As2MoTa [Imm2] was studied in GGA-PBEsol, where its Poisson's ratio (Hill average) equals 0.276, its longitudinal speed of sound in a polycrystal equals 5.569 km/s, its transverse speed of sound in a polycrystal equals 3.098 km/s and its elastic Debye temperature equals 404.1 K.
tungsten(IV) telluride [R3m] (+1.5% biaxial strain in the (0001) plane) was studied in r²SCAN+rVV10 (remark: doubtful: two programs disagree under rev-vdW-DF2), where its strain normal to the (0001) plane equals -1.013 %.
monoclinic wolframite-type CuWO4 [P2/c] was studied in GGA-PBEsol (remark: not the ground state; without LO-TO splitting), where its top optical phonon equals 865 cm-1. In the lab, CuWO4 (P-1) shows a highest zone-centre phonon of 906 cm⁻¹ (single crystal, Raman scattering).
Within GGA-PBEsol, Cs4H4PdPt [Cmmm] is found to have a hole mass (harmonic mean over directions) of 0.785 m_e, a highest zone-centre vibration of the computed cell of 1972 cm⁻¹, an energy of mixing from Cs2PdH2 and Cs2PtH2 in the I4/mmm structure of -0.389 meV/atom, a shear modulus (Hill average) of 4.62 GPa, a Young's modulus (Hill average) of 12.57 GPa and a Poisson's ratio (Hill average) of 0.360.